Formula & Symmetry & Case & Method & V/N [A^3/atom] & experimental value \\
\hline
Cd₂ZnSSe₂ & Cmc2₁ & -1.2% strain applied along the [100] axis & PET-OMat-S (machine-learned potential) & 26.2 & - \\
Ir2CoPdSi2 & P3m1 & - & PET-OMat-S (machine-learned potential) & 13.4 & - \\
YAlSi₂ & P3̄m1 & - & PBEsol+U & 19.2 & - \\
AgIrS₂ & P3̄m1 & - & PBEsol & 16.9 & - \\
Sc2Bi2Sb2Te9 & Cm & at 4 GPa & r²SCAN+D3(BJ) & 29.8 & - \\
C₁₈H₄F₄N₄S₄ & P1̄ & - & r²SCAN+D3(BJ) & 12.0 & volume = 12.15 Å³/atom (93 K, diffraction) \\
Na3Ca3Sb2Bi & P-62m & - & PBEsol & 28.7 & - \\
ordered WSe₀.₂₅Te₁.₇₅ & Pm & +1.6% strain applied along the [100] axis & r²SCAN+rVV10 & 25.5 & - \\
PdAl₂ & Fm3̄m & -1.5% equibiaxial strain in (110) & r2SCAN & 16.9 & - \\
C₄Cl₆ & C2/m & - & rVV10 & 23.8 & - \\
AsCl3 & R-3 & at 6 GPa & PET-MAD-S 1.6+D3(BJ) (machine-learned potential) & 21.7 & - \\
Ca₂SnN₂ & C2/m & - & r2SCAN & 16.7 & - \\